{"formula": "AgTlS", "sg": "Pnma", "xc": "r2SCAN", "remark": "without LO-TO splitting", "highest Γ-point phonon frequency [1/cm]": 266}
{"formula": "ordered Sc0.4Ga0.6N", "sg": "Imm2", "xc": "r2SCAN", "remark": "without LO-TO splitting", "highest Γ-point phonon frequency [1/cm]": 686}
{"formula": "TlScF6", "sg": "R-3", "case": "external pressure of 10 GPa", "xc": "HSE06", "remark": "without LO-TO splitting", "highest Γ-point phonon frequency [1/cm]": 610}
{"formula": "LaHfIr2", "sg": "P4/mmm", "xc": "PET-OMat-S (machine-learned potential)", "remark": "without LO-TO splitting", "highest Γ-point phonon frequency [1/cm]": 177}
{"formula": "CuAg4In3", "sg": "P-6m2", "xc": "PET-OMat-S (machine-learned potential)", "remark": "without LO-TO splitting", "highest Γ-point phonon frequency [1/cm]": 190}
{"formula": "TaAs", "sg": "I41md", "case": "at 8 GPa", "observed": "TaAs (I41md): highest zone-centre phonon 261 cm⁻¹ (at room temperature, by polarised Raman scattering, on a single crystal)", "xc": "PBEsol", "remark": "without LO-TO splitting", "highest Γ-point phonon frequency [1/cm]": 278}
{"formula": "FeCo4", "sg": "R-3m", "xc": "PBEsol", "remark": "without LO-TO splitting", "highest Γ-point phonon frequency [1/cm]": 301}
{"formula": "Cd2SiTe4", "sg": "I-42m", "xc": "GAM", "remark": "without LO-TO splitting", "highest Γ-point phonon frequency [1/cm]": 344}
{"formula": "NbAuAg", "sg": "Cmme", "xc": "PBEsol", "remark": "without LO-TO splitting", "highest Γ-point phonon frequency [1/cm]": 247}
{"formula": "L12 CrPt3", "case": "+1.5% (110) biaxial strain", "xc": "PET-OMat-S (machine-learned potential)", "remark": "without LO-TO splitting", "highest Γ-point phonon frequency [1/cm]": 197}
{"formula": "Ta2WMo", "sg": "P4/mmm", "xc": "PBEsol", "remark": "without LO-TO splitting", "highest Γ-point phonon frequency [1/cm]": 240}
{"formula": "TlMgInI2Br4", "sg": "C2", "xc": "r2SCAN", "remark": "without LO-TO splitting", "highest Γ-point phonon frequency [1/cm]": 235}
{"formula": "Y2BiO2", "sg": "I4/mmm", "case": "+3% uniaxial deformation along [100]", "xc": "HSE06", "remark": "without LO-TO splitting", "highest Γ-point phonon frequency [1/cm]": 533}
{"formula": "LaCuSi", "sg": "P6_3/mmc", "xc": "PET-OMat-S (machine-learned potential)", "remark": "without LO-TO splitting", "highest Γ-point phonon frequency [1/cm]": 277}
{"formula": "CoSb3 skutterudite", "case": "external pressure of 1.5 GPa", "observed": "CoSb3 (Im-3) at ambient pressure: highest zone-centre phonon 275 cm⁻¹ (infrared reflectivity)", "xc": "r2SCAN", "remark": "without LO-TO splitting", "highest Γ-point phonon frequency [1/cm]": 276}
{"formula": "10H-ZnS", "case": "ε_biax = -2.4% in the (0001) plane, all other strains zero", "observed": "unstrained ZnS (F-43m): highest zone-centre phonon 276.9 cm⁻¹ (inelastic neutron scattering at room temperature)", "xc": "PBEsol", "remark": "without LO-TO splitting", "highest Γ-point phonon frequency [1/cm]": 359}
{"formula": "Ba2InTaO6", "sg": "Fm-3m", "xc": "PBEsol", "remark": "without LO-TO splitting", "highest Γ-point phonon frequency [1/cm]": 812}
{"formula": "SiGe", "sg": "P3m1", "observed": "Si0.5Ge0.5 (diamond-type random alloy, Fd-3m): highest zone-centre phonon 490 cm⁻¹ (film, 300 K, Raman scattering)", "xc": "r2SCAN", "remark": "without LO-TO splitting", "highest Γ-point phonon frequency [1/cm]": 470}
{"formula": "ordered Sn2CdSe0.5Te2.5", "sg": "P3m1", "xc": "PET-OMat-S (machine-learned potential)", "remark": "without LO-TO splitting", "highest Γ-point phonon frequency [1/cm]": 129}
{"formula": "ordered Cd0.75Zn0.25S0.75Te0.25", "sg": "P3m1", "case": "ε_biax = +3% in the (0001) plane, all other strains zero", "xc": "r2SCAN", "remark": "without LO-TO splitting", "highest Γ-point phonon frequency [1/cm]": 304}
{"formula": "Rb2CdZnBi2", "sg": "P-6m2", "xc": "PBEsol", "remark": "without LO-TO splitting", "highest Γ-point phonon frequency [1/cm]": 159}
{"formula": "MgAs2", "sg": "I4_122", "case": "+3.6% shear deformation between [110] and [001]", "xc": "r2SCAN", "remark": "without LO-TO splitting", "highest Γ-point phonon frequency [1/cm]": 294}
{"formula": "Sn4F4I3Br", "sg": "Cm", "xc": "rVV10", "remark": "without LO-TO splitting", "highest Γ-point phonon frequency [1/cm]": 285}
{"formula": "Ba2SrIn", "sg": "P4mm", "xc": "HSE06", "remark": "without LO-TO splitting", "highest Γ-point phonon frequency [1/cm]": 92}
{"formula": "TiSi3C4", "sg": "Amm2", "case": "-2% biaxial strain in the (001) plane", "xc": "PBEsol", "remark": "without LO-TO splitting", "highest Γ-point phonon frequency [1/cm]": 828}
{"formula": "Hg3PtSn8", "sg": "Pm-3m", "xc": "SevenNet-l3i5 (machine-learned potential)", "remark": "without LO-TO splitting", "highest Γ-point phonon frequency [1/cm]": 147}
{"formula": "ordered MgS0.25Se0.75", "sg": "Pm-3m", "case": "-1% uniaxial deformation along [001]", "xc": "PBEsol", "remark": "without LO-TO splitting", "highest Γ-point phonon frequency [1/cm]": 261}
{"formula": "Hf4PtPd", "sg": "P4/mmm", "case": "+2.4% uniaxial deformation along [001]", "xc": "PET-OMAD-S (machine-learned potential)", "remark": "without LO-TO splitting", "highest Γ-point phonon frequency [1/cm]": 168}
{"formula": "Cd7S2Se3Te2", "sg": "R3m", "xc": "PET-MAD-S 1.6+D3(BJ) (machine-learned potential)", "remark": "without LO-TO splitting", "highest Γ-point phonon frequency [1/cm]": 285}
{"formula": "YbNi4Cd", "sg": "F-43m", "case": "-1% biaxial strain in the (111) plane", "xc": "PBEsol", "remark": "without LO-TO splitting", "highest Γ-point phonon frequency [1/cm]": 324}
{"formula": "Sr2PdCu", "sg": "R3m", "case": "-3% (11-20) biaxial strain", "xc": "r2SCAN", "remark": "without LO-TO splitting", "highest Γ-point phonon frequency [1/cm]": 202}
{"formula": "TlCdFBr2", "sg": "P2_1/m", "xc": "rVV10", "remark": "without LO-TO splitting", "highest Γ-point phonon frequency [1/cm]": 318}